## orthorhombic Cs2Cd3Te4 [Ibam, No. 72]
revPBE results
calculated least direct gap: 1.65 eV
observed: band gap = 2.45 eV (single crystal, direct, undoped)

## hexagonal Bi3(TeO6)(BO3) [P63, No. 173], on the r2SCAN structure
PBE0 results
calculated least direct gap: 4.84 eV

## orthorhombic CrCl2 [Pnnm, No. 58]
HSE06+D3 results
remark: D3 may have made this false
calculated least direct gap: 3.52 eV

## t-Na3SbS4
r2SCANh results
calculated least direct gap: 3.15 eV

## tetragonal LaOBr [P4/nmm, No. 129], on the r2SCAN structure
an optimally tuned hybrid with spin-orbit coupling results
calculated least direct gap: 6.47 eV
observed: band gap = 5.35 eV (powder, diffuse reflectance)

## orthorhombic GdScO3
r2SCAN+D3 results
calculated least direct gap: 4.64 eV

## Bi12SiO20 [I23], on the r2SCAN structure
QSGW results
calculated least direct gap: 5.10 eV

## monoclinic BaAl4Se7 [Pc, No. 7], on the r2SCAN+rVV10 structure
HSE06 results
calculated least direct gap: 3.33 eV

## cubic HgF2
AM05 results
calculated least direct gap: 0.88 eV

## rutile SnO2 [P42/mnm, No. 136], on the r2SCAN structure
r2SCANh results
calculated least direct gap: 2.65 eV
observed: band gap = 3.8 eV (rutile, powder, UV-vis-NIR diffuse reflectance)

## hexagonal Hg3AsS4Cl [P63mc, No. 186], on the r2SCAN structure
LC-ωPBE results
calculated least direct gap: 7.58 eV

## Li2ZnGe [F-43m], on the r2SCAN structure
GLLB-SC results
calculated least direct gap: 0.62 eV

## kagome-staircase Ni3V2O8
r2SCAN results
calculated least direct gap: 2.11 eV
observed: band gap = 2.35 eV (Kagome staircase, commensurate antiferromagnetic state, single crystal, 1.6 K, optical absorption)

## monoclinic KBaB5O9 [P21/c, No. 14]
vdW-DF3-opt2 results
calculated least direct gap: 4.98 eV

## perovskite KCuF3 [I4/mcm, No. 140]
B3LYP results
calculated least direct gap: 4.37 eV

## Tl3VS4 [I-43m], on the r2SCAN+rVV10 structure
B3LYP results
calculated least direct gap: 3.14 eV
observed: band gap = 1.76 eV (cubic, photoconductivity)

## monoclinic Rb5Li6B11O22 [C2, No. 5], on the r2SCAN structure
TASK results
calculated least direct gap: 7.50 eV

## Tl2S [R3], on the r2SCAN+rVV10 structure
r2SCAN0 results
calculated least direct gap: 2.29 eV
observed: band gap = 1.12 eV (anti-CdI2-type superstructure, optical absorption)

## marcasite-type RuAs2, on the r2SCAN structure
DD-r2SCANH with spin-orbit coupling results
calculated least direct gap: 1.22 eV

## orthorhombic SbSBr [Pnma, No. 62]
r2SCAN0 results
calculated least direct gap: 3.44 eV
observed: optical gap = 2.2 eV (approximate, light absorption)

## alpha-NaVO3
optB88-vdW results
calculated least direct gap: 3.17 eV
observed: band gap = 3.1 eV (powder, 295 K, diffuse reflectance)

## ReCl3 [R-3m]
r2SCAN0 results
calculated least direct gap: 2.54 eV

## CsLiSO4 [Pnma]
vdW-DF2 results
calculated least direct gap: 4.97 eV

## Sr-åkermanite (Sr2MgSi2O7) [P-421m]
PBE0 results
calculated least direct gap: 7.35 eV

## orthorhombic CsBi3Se5 [Pnma, No. 62]
revPBE results
calculated least direct gap: 1.13 eV

## Na2In2GeSe6 [Cc], on the r2SCAN+rVV10 structure
G0W0@PBE results
calculated least direct gap: 2.74 eV
observed: band gap = 2.47 eV (monoclinic)

## orthorhombic Cs2HgSe2 [Pbam, No. 55], on the r2SCAN+rVV10 structure
QSGW with the vertex results
calculated least direct gap: 4.00 eV
observed: optical gap = 3.0 eV (at an unstated temperature, by diffuse reflectance, on a powder)

## rutile TiO2 [P42/mnm, No. 136]
HSE06+D3 results
calculated least direct gap: 3.47 eV
observed: smallest direct gap = 3.2 eV (rutile)

## α-CuGaO2
r2SCAN+D4 results
calculated least direct gap: 2.25 eV
observed: CuGaO2 (Pna21): band gap = 1.47 eV (powder, diffuse reflectance absorption edge)

## IrSe2 [Pnma]
r2SCAN+D4 results
calculated least direct gap: 0.64 eV

## paraelectric SbSI
r2SCANh results
calculated least direct gap: 2.55 eV
observed: smallest direct gap = 1.88 eV (paraelectric, along c, 298 K, E parallel to c, absorption edge)

## CdI2-type GeI2 [P-3m1], on the r2SCAN+rVV10 structure
evGW0 results
calculated least direct gap: 3.01 eV
observed: band gap = 2.59 eV (optical measurement)